DFT results

Q: What does DFT (r2SCAN) give for Hf2Ti2BiSb [I4mm]?
A: The near-Fermi-level density of states (DOS, window half-width ≈ 0.2 eV) is 0.587 states/eV per atom.

Q: What does rVV10 give for C18H4F4N4S4 [P-1] (at 3 GPa)?
A: The volume is 10.6 A^3/atom.
As measured, C18H4F4N4S4 (P-1) at ambient pressure has a volume of 12.15 Å³/atom (93 K, diffraction).

Q: What does DFT-LDA give for Au3Cu [No. 221]?
A: The Fermi-surface average of v_F is 8.213 10⁵ m/s.

Q: What does PET-OMat-S+D3(BJ) (machine-learned potential) give for ordered Hg0.8Mg0.2Se0.8Te0.2 [No. 44]?
A: The volume is 30.0 A^3/atom.

Q: What does DFT (r2SCAN) give for Ir4Au5Ni [P4/mmm]?
A: The formation enthalpy is 0.45 eV per atom.

Q: What does WC give for SrPt3B [P4mm]?
A: The near-Fermi-level density of states (DOS, window half-width ≈ 0.2 eV) is 0.357 states/eV per atom.

Q: What does DFT (PBEsol) give for Co3PtNi2 [No. 10] (uniaxially strained by +2.25% along [010], zero transverse strain)?
A: The near-Fermi-level density of states (DOS, window half-width ≈ 0.2 eV) is 1.195 states/eV per atom, the spin polarization around the Fermi energy is -70.79 %, the maximum site-projected spin moment is 1.786 Bohr magnetons, the strain energy per atom is 7.722 meV per atom and the uniaxial stress (tension positive) is 9.167 GPa.

Task: estimate the r2SCAN+D3(BJ) result for AlSbSe [P21/m].
Answer: theoretical density 4.304 g/cm^3, mean NN distance 2.512 angstrom, a-axis length 6.260 angstrom, lattice constant b 3.911 angstrom, c-axis length 7.432 angstrom and conventional unit cell angle β 105.1 deg

Task: estimate the HISS result for MnCo2Ge [No. 225] ((111)-plane biaxial strain: +1%).
Answer: net spin moment 2.01 μB/atom
In the lab, unstrained MnCo2Ge (L21, Fm-3m) shows a saturation moment per atom of 1.28 μB (spontaneous magnetisation at 4.2 or 5 K).

Task: estimate the DFT (r2SCAN) result for Cr6IrRh [No. 200].
Answer: a-axis length 4.596 angstrom, theoretical density 10.38 g/cm^3, mean NN distance 2.356 angstrom, min. Ir–1NN distance 2.572 angstrom and maximum first-shell Ir–neighbour separation r_max 2.572 angstrom

Q: What does DFT-LDA give for ordered ReS0.5Se1.25Te0.25 [No. 156]?
A: The volume is 18.8 A^3/atom.

Q: What does AM05 give for YGe2 [No. 139] (remark: doubtful: it includes the strain energy of another functional's geometry)?
A: The ΔE relative to the AlB2-type structure is 101.7 meV per atom.

Q: What does SevenNet-l3i5 (machine-learned potential) give for Sc4RuCo [No. 97] (under an applied pressure of 2 GPa)?
A: The volume is 19.3 A^3/atom.

Q: What does hybrid DFT (HSE06) give for In4P2BiSb [Pm] (Pm order with 50% unlike pairs)?
A: The theoretical electronic band gap is 0.00 eV.

Q: What does rVV10 give for C6H12N2Te4 [No. 2] (remark: without LO-TO splitting)?
A: The highest phonon wavenumber at q = 0 (without LO–TO splitting) is 3121 cm⁻¹.

Task: estimate the SCAN result for CoAl2 [No. 225].
Answer: near-Fermi-level density of states (DOS, window half-width ≈ 0.2 eV) 0.590 states/eV per atom and Fermi-surface average of v_F 5.967 10⁵ m/s

Q: What does DD-RSH-CAM give for manganese dicyanamide (MnC4N6) [No. 136] (remark: not the ground state)?
A: The net spin moment is 0.45 μB/atom.

Task: estimate the SG4 result for ZrPd5Zn [No. 123].
Answer: stiffness matrix element C44 81.46 GPa, Hill-averaged Poisson ratio 0.329, polycrystalline longitudinal sound velocity 4.864 km/s, polycrystalline transverse sound velocity 2.454 km/s and Debye temperature derived from elastic moduli 326.3 K

Task: estimate the DFT (r2SCAN) result for Ga5Al2Sb7 [No. 119].
Answer: volume 29.1 A^3/atom

Q: What does r2SCAN+D3(BJ) give for C3H9ClSi [P21/m] (+2% biaxial strain in the (100) plane)?
A: The strain energy per atom is 0.397 meV per atom and the direction-averaged in-plane stress σ_ip (positive for tension) is 0.268 GPa.

Task: estimate the rMS-RPBEl result for MnN2Se2 [No. 164] (remark: doubtful: it includes the strain energy of another functional's geometry).
Answer: formation enthalpy -0.24 eV per atom

Task: estimate the PBEsol+DMFT result for Fe5Co2Ni [No. 139] ((001)-plane biaxial strain: +2%).
Answer: largest lasting magnetic moment of any d shell in the paramagnetic regime 2.373 Bohr magnetons and maximum equal-time d-shell moment 2.658 Bohr magnetons

Q: What does DFT (PBEsol) give for YFe2Al2 [No. 139] (nonmagnetic calculation)?
A: The volume is 15.8 A^3/atom.

Q: What does MACE-MPA-0 (machine-learned potential) give for ZrPd2Ga [No. 225]?
A: The volume is 16.9 A^3/atom.